Computed values

With r2SCAN+rVV10, we obtain for MgTcBr6 (magnesium technetium bromide) (P-31m, No. 162) a maximum sphere-projected spin moment of 2.17 Bohr magnetons.

With r2SCAN, we obtain for ZnCdSeS (P3m1, No. 156) a conduction-band density-of-states effective mass of 0.15 mₑ, a conduction-band effective DOS at 300 K of 1.4e+18 per cm³, an energy of the next conduction band above the lowest one of 1.78 eV, a mh* of 1.0 mₑ, a DOS effective mass m*_DOS (holes) of 1.8 mₑ and a NV (300 K) of 6.1e+19 per cm³.

With r2SCAN, we obtain for HfGaSbO6 (P42nm, No. 102) an energy separation between the two highest valence bands of 0.30 eV.

With r2SCAN, we obtain for the Li-Ac-Ir-Ga compound LiAcIr2Ga2 (P-3m1, No. 164) a reflectivity (450 nm) of 60 %, a reflectivity (550 nm) of 63 %, a reflectivity (633 nm) of 66 % and a reflectivity (650 nm) of 66 %.

With r2SCAN+rVV10, we obtain for Cu2SiTe4 (P-42m, No. 111) an intraband plasma frequency of 3.44 eV, an rms band velocity at the Fermi level of 4.22 ×10⁵ m/s, a product of electrical resistivity ρ and carrier mean free path λ of 19.1 ×10⁻¹⁶ Ω m², a minimum plasma energy ħω_p of 3.32 eV, a plasma frequency along the direction where it is highest of 3.68 eV and a resistivity–mean free path product along the best axis of 16.5 ×10⁻¹⁶ Ω m².

Calculations on Ca7Tl3N2 (calcium thallium nitride) (Cmmm, No. 65) with r2SCAN yield a volume per atom of 24 Å³ per atom. Experimentally, it has a volume of 24.67 Å³/atom (diffraction).

With r2SCAN, we obtain for the La-Co-In-Bi compound La4CoInBi (Cmcm, No. 63) a calculated energy gap of 0.0 eV.

With r2SCAN, we obtain for the Cr-Co-Ni compound CrCo2Ni (P4/mmm, No. 123) a saturation magnetisation μ_0M_s of 0.032 T and a spin polarization ratio at the Fermi level of 90 %.

Calculations on Sc2ZrSnN (P4/mmm) with r2SCAN yield a spectral position of the reflectivity minimum of 490 nm and a dip reflectance of 34 %.

With r2SCAN, we obtain for wurtz-stannite FeCu2SiS4 an average net Bader charge per Cu atom of 0.55 e, an average net Bader charge per Fe atom of 1.06 e, an average net Bader charge per Si atom of 2.61 e and an average net Bader charge per S atom of -1.19 e.

Calculations on CoNi6Pt (P-6m2) with r2SCAN yield a saturation magnetisation μ_0M_s of 0.88 T and a spin polarization ratio at the Fermi level of -80 %.

Calculations on the V-Ga compound V5Ga3 (I-4m2, No. 119) with r2SCAN yield a modulus of rigidity of 64.2 GPa, a tensile modulus of 171 GPa, a Poisson's ratio (μ) of 0.33, a density of 7.07 g/cm3, a bulk modulus of elasticity of 171 GPa and a universal elastic anisotropy (AU) of 4.2.

With r2SCAN+rVV10, we obtain for the Ca-In-Bi compound Ca2In3Bi3 (Pmmm, No. 47) a reflectivity (450 nm) of 70 %, a reflectivity (550 nm) of 74 %, a reflectivity (633 nm) of 75 % and a reflectivity (650 nm) of 75 %.

Calculations on CuCdSnO4 (copper cadmium tin oxide) (Imma, No. 74) with r2SCAN+U yield a calculated energy gap of 1.5 eV.

With r2SCAN, we obtain for Ba3Ag2In4 (C2/m) an intraband plasma frequency of 2.72 eV, an rms band velocity at the Fermi level of 3.53 ×10⁵ m/s, a product of electrical resistivity ρ and carrier mean free path λ of 27.1 ×10⁻¹⁶ Ω m², a minimum plasma energy ħω_p of 2.11 eV, a plasma frequency along the direction where it is highest of 3.38 eV and a resistivity–mean free path product along the best axis of 18.9 ×10⁻¹⁶ Ω m².

With r2SCAN, we obtain for Na2NiVS4 (sodium nickel vanadium sulfide) (P-1, No. 2) a principal EFG component Vzz at the Ni site of -15.1 ×10²¹ V/m², an EFG asymmetry parameter η at the Ni site of 0.29, an absolute value of the nuclear quadrupole coupling constant of nickel of 59.1 MHz, a maximum nickel nuclear quadrupole resonance (NQR) frequency of 30.0 MHz, a principal EFG component Vzz at the V site of -3.07 ×10²¹ V/m² and an EFG asymmetry parameter η at the V site of 0.93.

With r2SCAN, we obtain for Sc5Al3C4 (scandium aluminum carbide) (P4/mbm, No. 127) a calculated energy gap of 0.0 eV.

Calculations on Cs3Rb3Zn2O5 (cesium rubidium zinc oxide) (Cm, No. 8) with r2SCAN yield an electron m* at 10° relative to [101] of 0.39 mₑ, an effective mass of electrons along the crystallographic b axis of 0.40 mₑ and an electron m* at 8° relative to [10−1] of 0.50 mₑ.

With HSE06, we obtain for GdScH2Cl4 (P-6m2) a calculated energy gap of 4.2 eV.

With r2SCAN, we obtain for CuAu2PS4 (P1) an effective mass of electrons of 0.41 mₑ.

With r2SCAN, we obtain for MnMoN2 (manganese molybdenum nitride) (P63/mmc, No. 194) a Curie–Weiss temperature of -921 K.

With r2SCAN, we obtain for Cr3Co3B4 (chromium cobalt boride) (Amm2, No. 38) a volume per atom of 9 Å³ per atom.

Calculations on MgBeSe2 (magnesium beryllium selenide) (I-42d, No. 122) with r2SCAN shifted to the HSE06 gap yield a lowest photon energy with direct absorption coefficient α_dir ≥ 1 μm⁻¹ of 4.23 eV, a calculated absorption onset relative to the band gap of 0.59 eV, a lowest photon energy with direct absorption coefficient α_dir ≥ 10 μm⁻¹ of 4.88 eV, an absorption coefficient at 589 nm from direct transitions of 0.00 per μm and a theoretical maximum power conversion efficiency of a 0.5 μm thick solar cell from direct absorption of 0.0 %.

Calculations on CaRh2Al9 (I41/amd) with r2SCAN yield a minimum rhodium–aluminum bond distance d_min of 2.58 angstrom and a minimum calcium–aluminum bond distance d_min of 3.30 angstrom.

With r2SCAN, we obtain for the Zr-Ni-Ga compound ZrNi3Ga2 (P63/mmc, No. 194) an intraband plasma frequency of 3.58 eV, an rms band velocity at the Fermi level of 3.57 ×10⁵ m/s, a product of electrical resistivity ρ and carrier mean free path λ of 15.3 ×10⁻¹⁶ Ω m², a minimum plasma energy ħω_p of 2.04 eV, a plasma frequency along the direction where it is highest of 4.14 eV and a resistivity–mean free path product along the best axis of 12.1 ×10⁻¹⁶ Ω m².

Calculations on La4Ba2Sb3O2 (I4/mmm, No. 139) with r2SCAN+rVV10 yield a calculated energy gap of 0.0 eV.

Calculations on the Y-Fe-Sn compound Y3Fe2Sn4 (P-1, No. 2) with r2SCAN yield a calculated energy gap of 0.0 eV.

Calculations on Cm2BrCl5 (Pm) with r2SCAN+rVV10 shifted to the HSE06 gap yield a long-wavelength index of refraction of 1.96, an electronic contribution to the dielectric constant of 3.84, a real refractive index (589 nm) of 1.99, a static electronic birefringence of 0.050, a birefringence at 589 nm of 0.055 and an Abbe number of 39.

Calculations on Sr2Ru3B5 (strontium ruthenium boride) (C2, No. 5) with r2SCAN yield a principal EFG component Vzz at the Sr site of -8.73 ×10²¹ V/m², an EFG asymmetry parameter η at the Sr site of 0.32, an absolute value of the nuclear quadrupole coupling constant of strontium of 64.4 MHz and a maximum strontium nuclear quadrupole resonance (NQR) frequency of 10.6 MHz.

With r2SCAN, we obtain for NaCoHfS3 (sodium cobalt hafnium sulfide) (P21/m, No. 11) an effective mass of electrons along the crystallographic b axis of 0.65 mₑ, an electron m* at 4° relative to [101] of 4.7 mₑ and an electron m* at 11° relative to [10−1] of 30 mₑ.

With r2SCAN, we obtain for the Pt-Ag-Sn compound Pt6AgSn (P4/mmm, No. 123) an avg. Im ε_inter for λ from 800 to 2500 nm of 43.

With r2SCAN+rVV10 shifted to the HSE06 gap, we obtain for Pb2Rb3Br3Cl4 (Imm2, No. 44) a lowest photon energy with direct absorption coefficient α_dir ≥ 1 μm⁻¹ of 3.08 eV, a calculated absorption onset relative to the band gap of 0.00 eV, a lowest photon energy with direct absorption coefficient α_dir ≥ 10 μm⁻¹ of 3.55 eV, an absorption coefficient at 589 nm from direct transitions of 0.00 per μm and a theoretical maximum power conversion efficiency of a 0.5 μm thick solar cell from direct absorption of 3.7 %.